Q: What does WC give for MgIn₂Se₄ (I-42m, #121) (+1.6% biaxial strain parallel to (110), zero out-of-plane strain)?
A: The strain energy per atom is 3.488 meV per atom and the mean in-plane stress (negative in compression) is 1.196 GPa.

Task: estimate the OFR2 result for Zn₂HgAsI₃ (Pm, #6).
Answer: theoretical lowest direct band-gap energy E_dir 0.918 eV

Q: What does MACE-MPA-0 (machine-learned potential) give for LiZn₂ScO₄ (I-42m, #121)?
A: The formation enthalpy is -2.27 eV atom⁻¹.

Q: What does GGA-PBEsol give for TiFeNiAl (F-43m) (+1.5% biaxial strain in the (001) plane)?
A: The average DOS within approximately ±0.2 eV of the Fermi level is 0.795 states/eV per atom, the average band velocity magnitude at EF is 2.752 10⁵ m/s, the maximum site-projected spin moment is 0.083 μ_B, the strain energy per atom is 2.955 meV per atom and the mean in-plane stress (negative in compression) is 2.874 GPa.

Q: What does HSE06 hybrid DFT give for monoclinic fergusonite LuNbO₄ (ε_biax = +1% in the (001) plane)?
A: The theoretical energy gap is 5.37 eV.

Q: What does DFT-LDA give for SnIn₂Se₄ (R-3m, #166)?
A: The second-order elastic constant C33 is 42.31 GPa, the second-order elastic constant C44 is 11.83 GPa and the Poisson's ratio (Hill) is 0.315.

Task: estimate the r²SCAN+rVV10 result for D019 MoCo₃.
Answer: magnetic moment 0.46 μB per atom

Task: estimate the r2SCAN meta-GGA result for CaNi2Si2N (I4/mmm).
Answer: formation enthalpy -0.84 eV atom⁻¹

Task: estimate the r2SCAN meta-GGA result for MgCd₃SSe₃ (R3m, #160) (ε_biax = +1% in the (0001) plane).
Answer: strain energy per atom 1.525 meV per atom and mean in-plane stress (negative in compression) 0.886 GPa

Task: estimate the HSE06 hybrid DFT result for Au₃AsTe₄ (I-42m, #121) (lattice parameters set to Cu₃AsTe₄ values).
Answer: average DOS within approximately ±0.2 eV of the Fermi level 0.141 states/eV per atom

Task: estimate the r2SCAN meta-GGA result for cubic spinel CdIn₂O₄ (uniaxial strain ε = +1% along [001]).
Answer: min. optical phonon freq. at Γ (imag. as negative) 85.82 cm^-1

Task: estimate the HSE06 hybrid DFT result for Ta₂Mo (Fmmm, #69).
Answer: average DOS within approximately ±0.2 eV of the Fermi level 0.730 states/eV per atom and average band velocity magnitude at EF 6.618 10⁵ m/s

Q: What does vdW-DF3-opt2 give for NbAs (I41md) (-1% biaxial strain in the (110) plane)?
A: The min. optical phonon freq. at Γ (imag. as negative) is 149.1 cm^-1.

Task: estimate the GGA-PBEsol result for Ca4ZnO5 (I4).
Answer: formation enthalpy -2.67 eV atom⁻¹

Task: estimate the GGA-PBEsol result for InGaAlN₃ (P3m1, #156) (at p = 5 GPa).
Answer: min. optical phonon freq. at Γ (imag. as negative) 89.27 cm^-1, κl,avg (300 K) 71.57 W/m·K, κ_lat ⊥ c at 300 K 86.03 W/m·K, lattice contribution to the c-axis thermal conductivity at 300 K 42.63 W/m·K and directionally averaged lattice thermal conductivity at 300 K without isotope scattering 73.71 W/m·K

Q: What does SCAN+rVV10 give for BaAlGaSn2 (I-4m2)?
A: The average DOS within approximately ±0.2 eV of the Fermi level is 0.407 states/eV per atom.

Q: What does DFT-LDA give for ZnSbO₂F (P2₁/m, #11)?
A: The electron effective mass m* is 0.70 m0.

Task: estimate the RPA@r²SCAN result for Ca₂Pd₃Ga (R-3m, #166).
Answer: formation enthalpy -0.78 eV atom⁻¹

Q: What does GGA-PBEsol give for SrAuCuGe₂ (I-4m2, #119) (+2.25% biaxial strain parallel to (001), zero out-of-plane strain)?
A: The theoretical energy gap is 0.00 eV.

Q: What does PET-OMat-S+D3(BJ) (machine-learned potential) give for Hf₂Cl₄I₃Br (P1, #1)?
A: The volume per atom is 33.5 Å³/atom.

Q: What does HSE06 hybrid DFT give for Ca2VO3 (Immm)?
A: The volume per atom is 12.3 Å³/atom.

Task: estimate the HSEsol result for orthorhombic LaLuO₃ (uniaxially strained by +2% along [100], zero transverse strain).
Answer: theoretical lowest direct band-gap energy E_dir 6.129 eV
As measured, unstrained LaLuO3 (perovskite, Pnma) has an optical gap of 5.6 eV.

Task: estimate the HSE06 hybrid DFT result for Ca₂HfTiSb₄ (P2/m, #10).
Answer: average DOS within approximately ±0.2 eV of the Fermi level 0.177 states/eV per atom

Task: estimate the PBEsol on HSE06 bands + SOC result for ZrTiPt₂Si₂ (P-4m2, #115) (ε_biax = -4.5% in the (001) plane).
Answer: electron mobility (directional average, 300 K) 287.1 cm²/(V s), mean mobility of electrons parallel to the strained plane at T = 300 K 343.4 cm²/(V s), electron mobility perpendicular to the strained plane at 300 K 174.6 cm²/(V s), directionally averaged hole mobility at 300 K 236.8 cm²/(V s), average hole mobility in the strained plane at 300 K 260.6 cm²/(V s) and μp normal to the strained plane at 300 K 189.2 cm²/(V s)

Q: What does optPBE-vdW give for B2 TiRh (Pm-3m)?
A: The formation enthalpy is -0.73 eV atom⁻¹.
In experiments on TiRh (phase not stated), the formation enthalpy is -143 kJ/mol (calorimetry at 1400 K, high-temperature mixing calorimetry).

Q: What does PET-OMAD-S (machine-learned potential) give for Ba2Ga2TaNbO10 (P-1) (+1.2% biaxial strain in the (001) plane)?
A: The volume per atom is 14.5 Å³/atom.

Q: What does PET-OMat-S (machine-learned potential) give for MgLaPd2Al (I-4m2)?
A: The bulk elastic modulus is 80 GPa.

Q: What does r2SCAN meta-GGA give for Mg₅ZnS₂Te₄ (P3m1, #156) (ε_biax = +1.2% in the (0001) plane)?
A: The strain energy per atom is 2.135 meV per atom and the mean in-plane stress (negative in compression) is 0.968 GPa.

Task: estimate the SevenNet-l3i5 (machine-learned potential) result for KZn₂Cd₂As₃ (R-3m, #166).
Answer: volume per atom 25.5 Å³/atom

Task: estimate the PET-OMAD-S (machine-learned potential) result for hexagonal CdSe.
Answer: κl,avg (300 K) 7.882 W/m·K, κ_lat ⊥ c at 300 K 7.414 W/m·K, lattice contribution to the c-axis thermal conductivity at 300 K 8.818 W/m·K and directionally averaged lattice thermal conductivity at 300 K without isotope scattering 8.092 W/m·K
In the lab, it shows a thermal conductivity of 7.498 W/(m K) (295 K, photopyroelectric diffusivity and effusivity), a thermal conductivity of 6.2 W/(m K) (hexagonal, point group 6mm, single crystal, in the basal plane, 293 K) and a thermal conductivity of 6.9 W/(m K) (hexagonal, single crystal, along c, undoped).

Q: What does GGA-PBEsol give for Ga₂B₃As₃Sb₂ (Imm2, #44)?
A: The bulk elastic modulus is 92 GPa.

Q: What does PET-MAD-S 1.6 (machine-learned potential) give for SrAu₂CuSn (I-4m2, #119)?
A: The shear modulus (VRH average) is 14.99 GPa, the E_VRH is 41.83 GPa, the second-order elastic constant C11 is 73.27 GPa, the second-order elastic constant C12 is 54.70 GPa, the second-order elastic constant C13 is 71.05 GPa and the second-order elastic constant C33 is 103.8 GPa.